Ga2AsSb in R3m, #160, tellurium incorporated on the antimony sublattice (site 2 of 2), 1 in 8 / r2SCAN+SOC (remark: doubtful) / electronic density of states near the Fermi level (within about 0.4 eV) 0.107 states/eV per atom
YGa2 in P6/mmm, #191, (11-20) slab, 12.7 Å film / GGA-PBE / average nearest-neighbour interatomic distance 2.713 Å / extent of the slab's atomic coordinates along the surface normal 11.12 Å / shortest interatomic contact 2.443 Å
NaCl-type lithium bromide / GGA-PBEsol / average volume per atom 19.8 Å3/atom; vs measured: volume 20.81 Å³/atom (diffraction)
NaMoSO in R3m, #160, (11-20) slab, 7.6 Å film / optB86b-vdW (remark: doubtful: it includes the strain energy of another functional's geometry) / surface energy σ 0.36 J m-2
KAlTi2O6 in Amm2, #38, (110) slab, 6.4 Å film / LDA (remark: doubtful: it includes the strain energy of another functional's geometry) / surface energy σ 1.30 J m-2
LiCaP in P31m, #157, magnesium incorporated on the lithium sublattice, 1 in 9 / AM05 (remark: doubtful: it includes the strain energy of another functional's geometry) / energy of substitution 1.25 eV
BaPb3S4O12 in Pm, #6 / SevenNet-l3i5 (machine-learned potential) / E_form -1.53 eV/atom
Al2InGa3Sb6 in P31m, #157, (10-10) slab, 19.7 Å film / HSE / calculated direct band gap 1.220 eV
Sc3AlN4 in R-3m, #166, neutral missing scandium atom (site 1 of 2), 32-atom cell / GGA-PBEsol / mean outward displacement of first-shell atoms from the defect site 0.115 Å / greatest distance moved by any host atom 0.116 Å
Si8Ge7S in Cm, close pair / GGA-PBEsol / shortest S–S distance 3.274 Å
potassium oxide (K2O) in P-3, #147, (0001) slab, 18.1 Å film / GGA-PBE / average nearest-neighbour interatomic distance 2.623 Å / extent of the slab's atomic coordinates along the surface normal 16.28 Å / shortest interatomic contact 2.560 Å
Ga3Al2P3As2 in Cm, #8, silicon incorporated on the gallium sublattice (next to 4 As), 1 in 9 / GGA-PBEsol / unit cell dimension a 6.783 Å / unit-cell edge length b 3.920 Å / c-axis length 16.07 Å / doped-site bond distance d_avg, averaged over the 4 nearest neighbours 2.375 Å / lattice volume change on a per-atom basis -0.256 %
orthorhombic lithium thiogallate, (010) slab, 15.8 Å film / r²SCAN / electron affinity (EA) 3.22 eV
NbW3S8 in Pmm2, #25, neutral missing tungsten atom (site 3 of 3), 24-atom cell / PBE+D3(BJ) / mean outward displacement of first-shell atoms from the defect site 0.022 Å / greatest distance moved by any host atom 0.089 Å
VTaC2, (11-20) film, about 9 Å thick ({110} on the underlying cubic axes) / r²SCAN / work function Φ 4.09 eV
SnSiGeO6 in P1, #1, neutral missing oxygen atom (site 1 of 6), 27-atom cell / HSE06@PBE / calculated widest band gap in the vicinity of the Fermi level 4.342 eV / calculated HOMO-LUMO energy gap ΔEHL 4.342 eV
ZnSn3O4 in I4mm, #107, nanosheet, 2 layers / PBE+D3(BJ)+U / reciprocal of the direction-averaged inverse hole effective mass 1.094 m_e
WMoO6 in Pmc21, #26, nanosheet, 2 layers / GGA-PBE / calculated electronic band gap 0.56 eV
rhombohedral Sb2Se3 in R-3m, neutral Cu interstitial, 35-atom cell / RPBE / calculated HOMO-LUMO energy gap ΔEHL 0.000 eV
C40 tantalum disilicide in P6222, #180 / GGA-PBEsol / E_form -0.58 eV/atom; vs measured: formation enthalpy -28 kcal/mol (C40)
CrN in P-6m2 / GGA-PBE / electronic density of states near the Fermi level (within about 0.2 eV) 0.710 states/eV per atom / average electron speed at the Fermi level 3.285 10⁵ m/s
rocksalt gadolinium nitride, (110) slab, 10.4 Å film / GGA-PBEsol / magnetic moment 3.50 Bohr magnetons per atom
Al2Ga2AsPSb2 in Pm, #6, neutral aluminum antisite on the antimony site (site 2 of 2), 32-atom cell / revPBE (remark: doubtful) / net spin magnetisation per cell 0.303 μ_B / max. atomic spin moment ms 0.025 μ_B
nickel diantimonide (NiSb2) in Pnnm, #58, (010) slab, 6.3 Å film / r²SCAN / average nearest-neighbour interatomic distance 2.496 Å / extent of the slab's atomic coordinates along the surface normal 4.706 Å / shortest interatomic contact 2.491 Å
Li4SnGe3N4O4 in P1, #1 / HSE06@PBE / calculated electronic band gap 4.25 eV
TiMoPt2Ni2 in Cm, #8, (010) slab, 8.2 Å film / LDA / work function Φ 4.36 eV
RuNiSi2 in Pmn21, #31, (010) slab, 16.4 Å film / LAK (remark: doubtful: it includes the strain energy of another functional's geometry) / surface energy σ 2.64 J m-2
α-SnO in P4/nmm, sheet, 2 layers / LDA / cleaving energy 0.49 J m-2
PbCdSSe in R3m, #160 / HSE06@PBE / calculated widest band gap in the vicinity of the Fermi level 1.064 eV / calculated HOMO-LUMO energy gap ΔEHL 1.064 eV
HfTaNb2N4 in P3m1, #156 / GGA-PBEsol / electronic density of states near the Fermi level (within about 0.4 eV) 0.236 states/eV per atom
hexagonal sodium antimonide in P63/mmc, #194, (0001) slab, 19.1 Å film / PBE+D3 (remark: doubtful: it includes the strain energy of another functional's geometry) / surface energy σ 0.45 J m-2
wurtzite ZnO in P63mc, (10-10) surface, 11.2 Å film / HSE06@PBE / calculated electronic band gap 2.55 eV; vs measured: bulk ZnO (hexagonal, P63mc): band gap 3.3 eV